Q: What does DFT-r2SCAN give for Ti2Ta2Nb2C3 (space group C2/m, No. 12) (-0.75% [100] uniaxial strain)?
A: The atomic volume is 13.7 Å³ per atom.

Task: estimate the PET-OMat-S (machine-learned potential) result for Rh6PdCu (space group C2/m).
Answer: atomic volume 13.9 Å³ per atom

Experimentally, unstrained AgCrP2S6 (P2/c) has a volume of 20.32 Å³/atom (diffraction).
Task: estimate the r2SCAN+rVV10 result for AgCrP2S6 (space group P2/c, No. 13) (-2.4% [001] uniaxial strain) (remark: not the ground state).
Answer: atomic volume 20.0 Å³ per atom

Task: estimate the HISS+SOC result for CuWS4 (space group P2/c, No. 13) (under an applied pressure of 2 GPa).
Answer: atomic volume 18.4 Å³ per atom

Task: estimate the r2SCAN+D3(BJ) result for LiSc2NbO6 (space group P21/c, No. 14).
Answer: atomic volume 10.8 Å³ per atom

Task: estimate the r2SCAN+rVV10 result for NiZr4N5 (space group I4/m, No. 87).
Answer: atomic volume 11.6 Å³ per atom

Task: estimate the DFT-PBEsol result for Ga4Al3Sb4As3 (space group Imm2, No. 44).
Answer: atomic volume 26.2 Å³ per atom

Task: estimate the SevenNet-0 (machine-learned potential) result for IrMoO5 (space group Amm2, No. 38) (under an applied pressure of 2 GPa).
Answer: atomic volume 13.6 Å³ per atom

Task: estimate the rev-vdW-DF2 result for TiPtO4 (space group C2/m).
Answer: atomic volume 11.9 Å³ per atom

Task: estimate the PET-OMat-S (machine-learned potential) result for La2AsSe (space group P4/mmm, No. 123).
Answer: atomic volume 29.0 Å³ per atom

Q: What does PET-MAD-S 1.6 (machine-learned potential) give for TiSi3O8 (space group Cmmm, No. 65)?
A: The atomic volume is 8.4 Å³ per atom.

Task: estimate the DFT-r2SCAN result for PuIn3 (space group P4/mmm, No. 123) (remark: not the ground state).
Answer: atomic volume 25.0 Å³ per atom

Q: What does r2SCAN+D3(BJ) give for HfSnS3Se (space group Cm, No. 8) (-1.6% [010] uniaxial strain)?
A: The atomic volume is 23.5 Å³ per atom.

Task: estimate the DFT-HSE06 result for double perovskite Ba2CdWO6.
Answer: atomic volume 14.6 Å³ per atom

Task: estimate the PET-MAD-S 1.6 (machine-learned potential) result for TaNbN2 (space group Imm2, No. 44) (biaxially strained by +1.6% in the (001) plane).
Answer: atomic volume 11.1 Å³ per atom

Q: What does DFT-r2SCAN give for HfCuGeSi (space group P4/nmm)?
A: The atomic volume is 15.6 Å³ per atom.